Task: estimate the PBEsol+DMFT result for Br1 Na1 O6 Pd1 [P312, no. 149].
Answer: max. long-lived d moment (PM state) 0.029 Bohr magnetons and largest instantaneous d-electron local moment 1.121 Bohr magnetons

Task: estimate the SCAN+rVV10 result for N2 Ru1 Sr2 [I4/mmm, no. 139].
Answer: formation energy per atom -0.67 eV atom⁻¹

Q: What does r2SCAN meta-GGA give for LiNbO3-type ZnSnO3 [R3c] (+2% biaxial strain in the (11-20) plane)?
A: The lattice strain perpendicular to the (11$\bar{2}$0) planes is -1.692 %.

Task: estimate the DFT (PBEsol) result for O1 P4 Pd2 S11 [P2, no. 3].
Answer: directionally averaged hole effective mass (harmonic mean) 0.944 m₀, Hill-averaged shear modulus G$_H$ 12.12 GPa, E$_{VRH}$ 30.81 GPa, frequency of the highest optical mode at Γ in the computed cell 695.9 cm^-1, Poisson's ratio (Voigt–Reuss–Hill average) 0.271 and aggregate compressional wave velocity V$_P$ 3.514 km/s

Q: What does r2SCAN meta-GGA give for ordered AlP$_{0.25}$As$_{0.25}$Sb$_{0.5}$ [Amm2, no. 38]?
A: The directionally averaged hole effective mass (harmonic mean) is 0.243 m₀ and the frequency of the highest optical mode at Γ in the computed cell is 374.5 cm^-1.

Task: estimate the DFT (PBEsol) result for Bi1 Cu2 In1 [Pmmn, no. 59].
Answer: density of states N(E) averaged over approximately E$_F$ ± 0.2 eV 0.352 states/eV per atom

Q: What does PET-OMAD-S (machine-learned potential) give for La2 N3 Zr1 [P$\bar{3}$m1, no. 164]?
A: The Hill-averaged shear modulus G$_H$ is 74.81 GPa, the E$_{VRH}$ is 192.3 GPa, the second-order elastic constant C$_{11}$ is 231.4 GPa, the second-order elastic constant C$_{12}$ is 100.2 GPa, the second-order elastic constant C$_{13}$ is 97.23 GPa and the second-order elastic constant C$_{33}$ is 297.8 GPa.

Task: estimate the DFT-LDA result for Ag1 Br5 Cl1 Na2 Tl1 [P1, no. 1].
Answer: formation energy per atom -1.20 eV atom⁻¹

Task: estimate the DFT-LDA result for Tl2SnPbTe3 [Cm] (remark: doubtful: the gap is so narrow that the bands may be inverted).
Answer: directionally averaged hole effective mass (harmonic mean) 0.141 m₀

Task: estimate the CAM-B3LYP result for Ga2 Ge1 Te1 [I$\bar{4}$2d, no. 122] (+3% biaxial strain in the (001) plane, other dimensions held).
Answer: calculated direct band gap 2.582 eV, E(ε) − E(0) 17.64 meV/atom and ⟨σ$_∥$⟩ (tension positive) 3.296 GPa

Task: estimate the DFT (PBEsol) result for Ga5 Pd1 [P$\bar{6}$2m, no. 189].
Answer: cell volume per atom 16.4 Å3/atom
When Ga5 Pd1 (I4/mcm) is measured, the volume is 17.33 Å³/atom (diffraction).

Task: estimate the DFT (PBEsol) result for K2 Pt1 S2 [Immm, no. 71].
Answer: lattice constant a 3.607 angstrom, b 6.988 angstrom, lattice constant c 9.381 angstrom, D$_{calc}$ 4.739 g/cm^3 and mean nearest-neighbour (NN) spacing 2.707 angstrom
As measured, K2 Pt1 S2 (Immm) has a = 3.59 Å (diffraction, on the paper's own axes).

Q: What does G0W0+BSE give for ordered Ga$_{0.5}$Al$_{0.5}$N [P$\bar{4}$m2, no. 115] (+1.6% biaxial strain in the (001) plane)?
A: The RI at 589 nm (incl. excitons) is 2.318.

Task: estimate the DFT (PBEsol) result for Al2 Se3 [Imm2, no. 44].
Answer: Debye temperature derived from elastic moduli 255.1 K

Task: estimate the MEAM (force field) result for L12-ordered Fe$_3$Pt (-3% biaxial strain in the (111) plane).
Answer: cell volume per atom 12.2 Å3/atom
Measurements on unstrained Fe3Pt (Pm-3m) find a volume of 14.49 Å³/atom (diffraction).

Task: estimate the DFT (PBEsol) result for Nb2 O12 Sc5 [C2/m, no. 12] (-0.5% biaxial strain in the (100) plane).
Answer: softest optical mode frequency at q = 0 (negative if unstable) 92.85 cm^-1

Task: estimate the PET-OMAD-S (machine-learned potential) result for Zr3SnO8 [Immm].
Answer: frequency of the highest optical mode at Γ in the computed cell 742.2 cm^-1 and formation energy referenced to the P42/mnm phases of SnO$_2$ and ZrO$_2$ 17.70 meV/atom

Task: estimate the DFT (PBEsol) result for Pd1 Pt1 Te2 [Pmmm, no. 47].
Answer: formation energy per atom -0.20 eV atom⁻¹

Task: estimate the HSE06 hybrid DFT result for Ba1 P1 Pt3 [P4mm, no. 99] (remark: doubtful: it relaxed to a cell whose proportions differ from the given one's by over 8%).
Answer: formation energy per atom -0.89 eV atom⁻¹

Q: What does MS0 give for In2Te5 [C2/m] (remark: doubtful: it includes the strain energy of another functional's geometry)?
A: The formation energy per atom is -0.23 eV atom⁻¹.
When In2Te5 (phase not stated) is measured, the formation enthalpy is -191.7 kJ/mol.

Q: What does DFT-LDA give for Pt1 Ta2 Ti3 [R$\bar{3}$m, no. 166]?
A: The density of states N(E) averaged over approximately E$_F$ ± 0.2 eV is 0.730 states/eV per atom.

Q: What does DFT (PBEsol) give for Co8 W1 [I4/mmm, no. 139]?
A: The cell volume per atom is 10.8 Å3/atom.

Q: What does optPBE-vdW give for HgSnSe [P3m1]?
A: The second-order elastic constant C$_{13}$ is 14.04 GPa, the second-order elastic constant C$_{33}$ is 13.78 GPa, the second-order elastic constant C$_{44}$ is 7.61 GPa, the Poisson's ratio (Voigt–Reuss–Hill average) is 0.340, the aggregate compressional wave velocity V$_P$ is 1.923 km/s and the polycrystalline shear wave velocity is 0.947 km/s.

Q: What does BLYP give for Al1 Ni3 Sr1 Zn1 [P2/m, no. 10]?
A: The cell volume per atom is 16.6 Å3/atom.